Task: estimate the PET-OMat-S (machine-learned potential) result for La2VNiO6 (R-3, rhombohedral) (biaxially strained by -1% in the (0001) plane) (remark: not the ground state).
Answer: volume 12.1 Å³/atom

Task: estimate the DFT-LDA result for CIN (R3m, rhombohedral) (at 2 GPa).
Answer: volume 20.1 Å³/atom

Q: What does MACE-MPA-0 (machine-learned potential) give for LuAu2Sn (Fm-3m, cubic)?
A: The volume is 21.2 Å³/atom.

Q: What does LAK give for Rb2In2As2O (C2/m, monoclinic)?
A: The volume is 28.6 Å³/atom.

Task: estimate the DFT (PBEsol) result for Cr2Fe5Ni (I4/mmm, tetragonal) (remark: doubtful).
Answer: volume 10.6 Å³/atom

Q: What does SevenNet-l3i5 (machine-learned potential) give for Yb3Ag2HgGe3 (Imm2, orthorhombic)?
A: The volume is 22.0 Å³/atom.

Task: estimate the r²SCAN-L result for VNi (P4/nmm, tetragonal).
Answer: volume 12.0 Å³/atom

Q: What does r2SCAN meta-GGA give for ZnSiBiSb (I212121)?
A: The volume is 28.8 Å³/atom.

Task: estimate the r2SCAN meta-GGA result for BaCaRu2O6 (Pmn21, orthorhombic) (at 2.5 GPa).
Answer: volume 12.0 Å³/atom

Task: estimate the DFT (PBEsol) result for SrCa2Te3 (C2/m, monoclinic) (C2/m atomic arrangement).
Answer: volume 32.9 Å³/atom

Q: What does DFT (PBEsol) give for Heusler InMnAu2?
A: The volume is 17.3 Å³/atom.

Task: estimate the SOGGA result for Nb3V2W3 (Immm, orthorhombic).
Answer: volume 15.6 Å³/atom

Task: estimate the r²SCAN+D3(BJ) result for C6H14Cl4CoN2 (P21/c, monoclinic).
Answer: volume 10.4 Å³/atom
As measured, C6H14Cl4CoN2 (P21/c) has a volume of 10.79 Å³/atom (120 K, diffraction).

Task: estimate the HSE06 hybrid DFT result for BaSrPbF6 (Imm2, orthorhombic) (under uniaxial strain of +1% in the [100] direction).
Answer: volume 18.0 Å³/atom

Task: estimate the HSE06 hybrid DFT result for zinc antimonate (ZnSb2O6) (C2/m, monoclinic) (at 10 GPa).
Answer: volume 11.4 Å³/atom
Experiment gives ZnSb2O6 (P42/mnm) at ambient pressure a volume of 11.19 Å³/atom (diffraction).

Task: estimate the SCAN+rVV10 result for W2CrMn (Fm-3m, cubic).
Answer: volume 13.2 Å³/atom

Q: What does r2SCAN meta-GGA give for CuInSnTe4 (Imma, orthorhombic)?
A: The volume is 30.4 Å³/atom.

Q: What does HSE03 give for YCo2As2 (I4/mmm, tetragonal)?
A: The volume is 15.6 Å³/atom.

Q: What does PET-MAD-S 1.6 (machine-learned potential) give for rock-salt cadmium(II) sulfide (biaxially strained by +3.6% in the (111) plane)?
A: The volume is 21.0 Å³/atom.
Experimentally, unstrained CdS (F-43m) has a volume of 24.81 Å³/atom (diffraction).

Task: estimate the DFT (PBEsol) result for orthorhombic MnCoSi (Pnma, orthorhombic) (under uniaxial strain of -1% in the [010] direction).
Answer: volume 11.4 Å³/atom
Experiment gives unstrained MnCoSi (Pnma) a volume of 12.34 Å³/atom (diffraction).

Q: What does HSE06+D3 give for tetradecafluoropentacene (C22F14) (C2/m, monoclinic)?
A: The volume is 12.7 Å³/atom.
Experiment gives it a volume of 12.50 Å³/atom (diffraction).

Task: estimate the MS-PBEl result for MgCu5S5Se (P3m1, trigonal) (biaxially strained by -1.5% in the (0001) plane).
Answer: volume 18.5 Å³/atom

Q: What does PET-OMat-S (machine-learned potential) give for MgNi2Te3 (P6322, hexagonal) (biaxially strained by -1.6% in the (0001) plane)?
A: The volume is 20.9 Å³/atom.

Task: estimate the PET-OMat-S (machine-learned potential) result for Mn2Fe3AlS8 (R-3m, rhombohedral).
Answer: volume 16.8 Å³/atom

Q: What does DFT (PBEsol) give for Nb4CrCuB4 (P4/m, tetragonal)?
A: The volume is 11.2 Å³/atom.

Task: estimate the HSE06 hybrid DFT result for Co2Ag2Ir3 (Cm, monoclinic) (biaxially strained by +1.6% in the (001) plane) (remark: doubtful: it relaxed to a cell whose proportions differ from the given one's by over 8%).
Answer: volume 15.0 Å³/atom

Q: What does CHGNet 0.3.0 (machine-learned potential) give for Ni3In (P63/mmc, hexagonal)?
A: The volume is 13.0 Å³/atom.

Q: What does SevenNet-l3i5 (machine-learned potential) give for Cu5PdNi2 (I4/mmm, tetragonal)?
A: The volume is 12.0 Å³/atom.

Task: estimate the r2SCAN meta-GGA result for NaHf2Cl6 (P-31m, trigonal).
Answer: volume 24.2 Å³/atom

Q: What does DFT (PBEsol) give for MnCo2Al5 (I4/mmm)?
A: The volume is 12.7 Å³/atom.

Task: estimate the DFT (PBEsol) result for V4CuNi3 (Fmm2, orthorhombic) (biaxially strained by -1.5% in the (001) plane).
Answer: volume 11.4 Å³/atom

Q: What does r2SCAN meta-GGA give for Pt3CuNiAl3 (I4mm, tetragonal)?
A: The volume is 14.0 Å³/atom.